First-principles data

r2SCAN predicts that YbPd2Pt (P4/mmm) (+1.6% biaxial strain in the (001) plane, other dimensions held) (remark: doubtful) has a mean Fermi velocity ⟨vF⟩ of 0.675 10⁵ m/s.

r2SCAN predicts that gold copper antimonide (Au2CuSb) (#123) (constrained to the Au2CuBi lattice) has a mean Fermi velocity ⟨vF⟩ of 8.451 10⁵ m/s.

WC gives L12 Cu3Au (Pm-3m) (remark: doubtful) a mean Fermi velocity ⟨vF⟩ of 8.231 10⁵ m/s.

LDA (VWN) gives Cu2Se (P-3m1) (remark: doubtful) a mean Fermi velocity ⟨vF⟩ of 5.038 10⁵ m/s.

WC predicts that Au3Ag (Pmm2) has a mean Fermi velocity ⟨vF⟩ of 11.03 10⁵ m/s.

PBEsol+SOC predicts that silicon (#139) (remark: doubtful) has a mean Fermi velocity ⟨vF⟩ of 17.34 10⁵ m/s.

LDA predicts that palladium(II) sulfide (#194) (-2% (0001) biaxial strain) (remark: doubtful) has a mean Fermi velocity ⟨vF⟩ of 3.422 10⁵ m/s.

WC gives divanadium carbide (#164) (remark: doubtful) a mean Fermi velocity ⟨vF⟩ of 2.088 10⁵ m/s.

r2SCAN gives Y2ZnSi (P4/mmm) a mean Fermi velocity ⟨vF⟩ of 4.019 10⁵ m/s.

rSCAN gives RuPd3 (Pm-3m) (remark: doubtful) a mean Fermi velocity ⟨vF⟩ of 3.436 10⁵ m/s.

PBEsol gives ZrPo (#194) ([1-100] axis strained by +1.5%, remaining dimensions unchanged) (remark: doubtful) a mean Fermi velocity ⟨vF⟩ of 3.486 10⁵ m/s.

r2SCAN predicts that L12 Ni3Fe (#221) (remark: doubtful) has a mean Fermi velocity ⟨vF⟩ of 3.755 10⁵ m/s.

rSCAN predicts that the In-Pb compound In2Pb (#225) has a mean Fermi velocity ⟨vF⟩ of 7.626 10⁵ m/s.

r2SCAN gives Cu3Au-type PtCu3 ([110] axis strained by +3%, remaining dimensions unchanged) (remark: doubtful) a mean Fermi velocity ⟨vF⟩ of 5.786 10⁵ m/s.

N12 gives CsCl-type iron monosilicide (uniaxial strain ∥ [001]: -1%) (remark: doubtful) a mean Fermi velocity ⟨vF⟩ of 1.802 10⁵ m/s.

PBEsol gives the W-Cu compound WCu3 (#225) (-2.4% (001) biaxial strain) a mean Fermi velocity ⟨vF⟩ of 3.446 10⁵ m/s, an E_strained − E_unstrained of 0.740 meV/atom and an average in-plane stress (tensile positive) of -0.073 GPa.

HSE06 gives the Ba-La-Ir compound BaLa2Ir (#166) (+1% (0001) biaxial strain) (remark: doubtful) a mean Fermi velocity ⟨vF⟩ of 3.526 10⁵ m/s.

HSE03 predicts that L12 Cu3Ag (#221) (remark: doubtful) has a mean Fermi velocity ⟨vF⟩ of 11.07 10⁵ m/s.

vdW-DF-cx predicts that In2Ge (Fm-3m) has a mean Fermi velocity ⟨vF⟩ of 8.620 10⁵ m/s.

r2SCAN predicts that the Ba-Sn compound BaSn (#63) has a mean Fermi velocity ⟨vF⟩ of 3.250 10⁵ m/s and a ΔE (vs. P63/mmc phase) of -232.4 meV/atom.

r2SCAN+D3(BJ) predicts that the Au-Cu compound Au3Cu (#221) has a mean Fermi velocity ⟨vF⟩ of 9.054 10⁵ m/s.

TPSS gives the Ni-Au-Zn compound Ni2AuZn (#139) a mean Fermi velocity ⟨vF⟩ of 3.022 10⁵ m/s.

LDA predicts that full-Heusler FeCo2Ge (-1% (110) biaxial strain) has a mean Fermi velocity ⟨vF⟩ of 1.825 10⁵ m/s, a DOS spin polarization near EF of -70.84 % and a largest local spin magnetic moment μ_spin of 2.632 μ_B.

r2SCAN+D3(BJ) gives arsenic monosulfide (#194) (external pressure of 4.5 GPa) (remark: doubtful) a mean Fermi velocity ⟨vF⟩ of 9.853 10⁵ m/s.

MS1 gives the Mg-Pd-Ag compound MgPd2Ag (#225) (remark: doubtful) a mean Fermi velocity ⟨vF⟩ of 10.09 10⁵ m/s.

PBEsol gives B2 MnPd (remark: not the ground state; doubtful) a mean Fermi velocity ⟨vF⟩ of 4.860 10⁵ m/s.

PBEsol predicts that L12 Fe3Ge (↑↑↓ spin order) has a mean Fermi velocity ⟨vF⟩ of 1.473 10⁵ m/s, a DOS spin polarization near EF of -4.43 % and a largest local spin magnetic moment μ_spin of 1.800 μ_B. As measured, Fe3Ge (Pm-3m) has an ordered moment of 2.2 μB (for Fe, magnetization and Mossbauer spectroscopy).

rev-vdW-DF2 predicts that PTe (#63) (remark: doubtful) has a mean Fermi velocity ⟨vF⟩ of 10.29 10⁵ m/s.

r2SCAN predicts that hafnium aluminum sulfide (HfAlS2) (#166) (remark: doubtful) has a mean Fermi velocity ⟨vF⟩ of 5.855 10⁵ m/s.

r2SCAN gives indium bismuthide (#187) (uniaxial strain ∥ [0001]: -2%) a mean Fermi velocity ⟨vF⟩ of 10.13 10⁵ m/s.

WC predicts that NbAu2 (P6/mmm) (+3% biaxial strain in the (0001) plane, other dimensions held) (remark: doubtful) has a mean Fermi velocity ⟨vF⟩ of 5.139 10⁵ m/s.

HSEsol+SOC predicts that the Zr-Tl-Al compound ZrTlAl2 (#123) (remark: doubtful) has a mean Fermi velocity ⟨vF⟩ of 6.194 10⁵ m/s.